DFT results

gold boride (Au4B) in R-3m / r2SCAN meta-GGA / unit-cell edge length a 6.069 Å / lattice constant c 15.34 Å / density 16.26 g cm⁻³ / average distance from each atom to its closest neighbor 2.350 Å
Ag-Pd-Al compound Ag5PdAl9 in R3 / r2SCAN meta-GGA / unit-cell edge length a 7.517 Å / lattice constant c 15.89 Å / density 5.692 g cm⁻³ / average distance from each atom to its closest neighbor 2.551 Å / smallest first-neighbour distance of silver 2.547 Å / first-shell Ag bond distance (max.) 3.083 Å
Ta-W compound Ta3W13 in Amm2, 2.5 GPa / r2SCAN meta-GGA / unit-cell edge length a 6.366 Å / lattice parameter b 9.008 Å / lattice constant c 9.015 Å / density 18.84 g cm⁻³ / average distance from each atom to its closest neighbor 2.743 Å / smallest first-neighbour distance of tantalum 2.753 Å
vanadium ruthenium zinc silicide (V2Ru4ZnSi) in P4/nmm / r2SCAN meta-GGA / unit-cell edge length a 4.187 Å / lattice constant c 11.92 Å / density 9.533 g cm⁻³ / average distance from each atom to its closest neighbor 2.529 Å / smallest first-neighbour distance of zinc 2.588 Å / first-shell Zn bond distance (max.) 2.962 Å
CoNi2Se4 in C2/m / r2SCAN meta-GGA / unit-cell edge length a 11.88 Å / lattice parameter b 3.572 Å / lattice constant c 6.119 Å / density 7.177 g cm⁻³ / average distance from each atom to its closest neighbor 2.387 Å / conventional unit cell angle β 118.7 deg
tantalum telluride (Ta2Te3) in C2/m, (001) plane strained biaxially by -1% / r²SCAN+D3(BJ) / unit-cell edge length a 14.45 Å / lattice parameter b 3.481 Å / lattice constant c 12.21 Å / density 9.572 g cm⁻³ / average distance from each atom to its closest neighbor 2.796 Å / smallest first-neighbour distance of tellurium 2.775 Å [experiment: Ta2Te3 (C2/m): b = 3.5, c = 12.237 Å (powder, Guinier X-ray diffraction, on the paper's own axes)]
C4H4TlI3N2 in P-1, at 2 GPa / r²SCAN+D3(BJ) / unit-cell edge length a 6.954 Å / lattice parameter b 9.104 Å / lattice constant c 9.244 Å / density 4.434 g cm⁻³ / average distance from each atom to its closest neighbor 1.567 Å / smallest first-neighbour distance of nitrogen 1.328 Å
TaNb5P6 in Amm2, -1% biaxial strain in the (100) plane / r2SCAN meta-GGA / unit-cell edge length a 6.690 Å / lattice parameter b 3.295 Å / lattice constant c 17.14 Å / density 7.307 g cm⁻³ / average distance from each atom to its closest neighbor 2.533 Å / smallest first-neighbour distance of niobium 2.533 Å
calcium tantalum oxide (Ca2TaO3) in Immm, 8 GPa / r2SCAN meta-GGA / unit-cell edge length a 3.069 Å / lattice parameter b 4.541 Å / lattice constant c 10.14 Å / density 7.266 g cm⁻³ / average distance from each atom to its closest neighbor 2.257 Å / smallest first-neighbour distance of calcium 2.271 Å
Ti-Ni-Pt compound TiNi2Pt in P4/mmm / r2SCAN meta-GGA / unit-cell edge length a 3.710 Å / lattice constant c 3.694 Å / density 11.77 g cm⁻³ / average distance from each atom to its closest neighbor 2.618 Å / smallest first-neighbour distance of titanium 2.618 Å / first-shell Ti bond distance (max.) 2.624 Å
Ga6AlPSb6 in Imm2, -2% biaxial strain in the (001) plane / HSE06 hybrid DFT / unit-cell edge length a 4.189 Å / lattice parameter b 29.34 Å / lattice constant c 6.133 Å / density 5.317 g cm⁻³ / average distance from each atom to its closest neighbor 2.556 Å / smallest first-neighbour distance of phosphorus 2.386 Å
La-Zn-Pb compound La5ZnPb3 in P6_3/mcm / r2SCAN meta-GGA / unit-cell edge length a 9.824 Å / lattice constant c 6.983 Å / density 7.862 g cm⁻³ / average distance from each atom to its closest neighbor 3.274 Å / smallest first-neighbour distance of lead 3.306 Å / first-shell Pb bond distance (max.) 3.662 Å
SnGeSSe3 in P3m1, (0001) plane strained biaxially by +2.4% / HSE06+D3 / unit-cell edge length a 3.742 Å / lattice constant c 24.48 Å / density 5.149 g cm⁻³ / average distance from each atom to its closest neighbor 2.606 Å / smallest first-neighbour distance of sulfur 2.514 Å / first-shell S bond distance (max.) 2.589 Å
rock salt InTe, +2.4% uniaxial deformation along [111] / r2SCAN meta-GGA / unit-cell edge length a 6.249 Å / density 6.603 g cm⁻³ / average distance from each atom to its closest neighbor 3.124 Å / smallest first-neighbour distance of indium 3.124 Å / first-shell In bond distance (max.) 3.124 Å / average Poisson strain -0.797 % [experiment: InTe (NaCl type, Fm-3m): a = 6.154 Å (metastable, retained from high pressure, X-ray powder diffraction); unstrained InTe (I4/mcm): density = 6.29 g/cm³ (298 K)]
Fe-Pt compound FePt5 in Cmmm, antiferromagnetic order between adjacent (001) planes / DFT (PBEsol) / unit-cell edge length a 3.859 Å / lattice parameter b 11.66 Å / lattice constant c 3.877 Å / density 19.64 g cm⁻³ / average distance from each atom to its closest neighbor 2.701 Å
Fe-Pd-Mn compound Fe3Pd3Mn2 in Pmmm / r2SCAN meta-GGA (remark: not the ground state) / unit-cell edge length a 3.515 Å / lattice parameter b 3.937 Å / lattice constant c 8.147 Å / density 8.788 g cm⁻³ / average distance from each atom to its closest neighbor 2.639 Å / smallest first-neighbour distance of iron 2.639 Å